Simulation summary

* RbCd4P2As (R-3m), +1% biaxial strain in the (0001) plane: DFT-HSE06 theoretical band gap 0.50 eV
* Zr4CdGa (I422): MACE-MPA-0 (machine-learned potential) (remark: without LO-TO splitting) top zone-centre optical mode 177 1/cm
* LuTaO4 (Cmcm): MVS (remark: doubtful) directionally averaged hole effective mass (harmonic mean) 2.336 mₑ
* rock-salt SrO, +3.6% shear strain between [001] and [110]: DFT-r2SCAN strain energy 3.921 meV atom⁻¹, shear stress component 1.998 GPa
* ordered Sc0.75In0.25N (Pm-3m), at 1.5 GPa: evGW@r2SCAN theoretical band gap 1.23 eV
* Ag3BiSe4 (P-43m): DFT-r2SCAN E_f -0.10 eV atom⁻¹
* GeIn2Te4 (R3m): r2SCAN+rVV10 volumetric mass density 6.442 g/cm3, average nearest-neighbor distance ⟨d_NN⟩ 2.889 Å, a 4.195 Å, lattice constant c 41.23 Å, average distance from the In site to its 6 nearest neighbors 2.998 Å
* grossite (CaAl4O7): DFT-PBEsol ε_s 14.1; vs experiment: static permittivity = 8.45 (powder, microwave dielectric measurement)
* Ba2PbO4 (Pbam): DFT-PBEsol atomic volume 17.5 A^3/atom; vs experiment: Ba2PbO4 (I4/mmm): volume = 17.44 Å³/atom (diffraction)
* CoMn3Ni4 (P4/mmm): DFT-PBEsol (remark: not the ground state) aggregate shear-wave velocity V_S 3.641 km/s, θ_D from elastic constants 550.9 K
* 15R-SiC, at 15 GPa: MEAM (force field) atomic volume 9.8 A^3/atom; vs experiment: SiC (P3m1) at ambient pressure: volume = 10.35 Å³/atom (diffraction)
* Zr2GeC (R3m), on the lattice of Ti2GeC: DFT-r2SCAN (remark: without LO-TO splitting) top zone-centre optical mode 699 1/cm
* fluorite-type CoSi2 (Fm-3m), +1% biaxial strain in the (110) plane: PBEsol+DMFT maximum dynamically screened moment of a d shell in the paramagnetic state 0.067 μB, maximum equal-time d-shell moment 1.278 μB, mass enhancement factor 1.113
* ordered Ga0.25Al0.75As0.25Sb0.75 (R3m): r2SCAN+SOC (remark: doubtful: it includes the strain energy of another functional's geometry) E_f -0.32 eV atom⁻¹
* GdTi2Mn3 (P4/mmm): MACE-MPA-0 (machine-learned potential) (remark: not the ground state) atomic volume 16.0 A^3/atom
* LaPtAs (Cmcm): DFT-r2SCAN atomic volume 22.6 A^3/atom